Simulation summary

YGe3 in Cmcm, uniaxial strain ∥ [010]: +1% by r2SCAN -> density of states within about 0.2 eV of the Fermi level 0.286 states/eV per atom, energy relative to the unstrained cell 0.827 meV/atom, uniaxial stress, positive in tension 1.250 GPa
Li2ReBr5Cl in P1 by r2SCAN+rVV10 (remark: not the ground state) -> mean distance from Br to its 3 nearest neighbours 2.633 Å
Mo3Ag in Cmmm by r2SCAN -> density of states within about 0.2 eV of the Fermi level 0.617 states/eV per atom, mean Fermi velocity 6.065 10⁵ m/s, shear modulus (Hill average) 62.40 GPa, Young's modulus (Hill average) 170.4 GPa, Poisson's ratio (Hill average) 0.366, longitudinal speed of sound in a polycrystal 5.365 km/s
TiTaWAg in P4mm by PBEsol -> lowest optical phonon at the zone centre (negative if imaginary) 108.2 cm⁻¹, resistivity from phonons at 300 K (in the basal plane) 36.35 μΩ cm, resistivity from phonons at 300 K (along c) 25.10 μΩ cm, electron-phonon coupling constant λ 0.596, electrons' mean free path at 300 K 3.335 nm
Rb2PdSeS in C2/m by AM05 (remark: doubtful) -> hole mass (harmonic mean over directions) 1.634 m_e
Ti6W3Ni2Pd in Immm by PBEsol -> volume 15 Å³/atom
TiBiS2 in P-6m2, +1.8% [11-20]/[0001] shear strain by r2SCAN -> net magnetic moment 0.2 μB/atom
MgZn2Se3 in P3m1 by optB86b-vdW -> mean electron effective mass 0.11 m_e
Hf2ZnN in P63/mmc, at 1.5 GPa by PET-OMat-S (machine-learned potential) (remark: without LO-TO splitting) -> highest zone-center phonon frequency 538 cm-1
Sn3ZnSe4 in Amm2 by r2SCAN -> formation energy -0.4 eV/atom
VFeO3 in R3 by PBEsol (remark: doubtful) -> lattice constant c 13.73 Å
InAlPAs in P3m1 by EV93 -> calculated band gap 1.4 eV
Mg2HgZnTe4 in Pmm2, +0.8% (100) biaxial strain by r2SCAN -> lattice constant a 4.497 Å, lattice constant b 9.143 Å, lattice constant c 6.446 Å, density 5.169 g/cm³, mean distance to the nearest neighbour 2.742 Å, shortest distance from Mg to its first shell of neighbours 2.793 Å
Cd4SSeTe2 in Cm by vdW-DF3-opt2 -> volume 31 Å³/atom
α-GeSe in Pnma, +1% uniaxial strain along [010], other dimensions held by sX-LDA -> calculated smallest direct gap 1.231 eV; vs experiment: unstrained GeSe (Pnma): smallest direct gap 1.15 eV (single crystal, room-temperature absorption)
LaLuO3 in P63/mmc, on the lattice of LaScO3 by HSE06+BSE -> refractive index at 589 nm with excitons 2.094
Rh6As3P in Fmm2 by PET-MAD-S 1.6 (machine-learned potential) (remark: doubtful: the cell and its end members may not have kept one structure) -> energy of mixing from Rh3P2 and Rh3As2 in the P-4m2 structure 2.322 meV/atom
ZnTe in R3m by TASK -> calculated band gap 2.6 eV; vs experiment: ZnTe (cubic, F-43m): band gap 2.28 eV (300 K, direct)
Rb2PoI6 in I4/m by PBEsol0 -> calculated band gap 3.0 eV
Hf3Se4Te2 in C2/m, -3% (100) biaxial strain by rVV10 -> density of states within about 0.2 eV of the Fermi level 0.176 states/eV per atom, energy relative to the unstrained cell 11.10 meV/atom, mean in-plane stress, positive in tension -1.968 GPa
SrBi2O4 in C2/m, +0.75% biaxial strain in the (100) plane by r2SCAN+D3(BJ) -> volume 18 Å³/atom
AuInSn in Ima2 by HSE06 -> volume 23 Å³/atom
LiSnP in P3m1 by r2SCAN+rVV10 (remark: doubtful) -> mean electron effective mass 0.47 m_e
CuAgCdSnS2Se2 in P1 by HISS -> hole mass (harmonic mean over directions) 0.366 m_e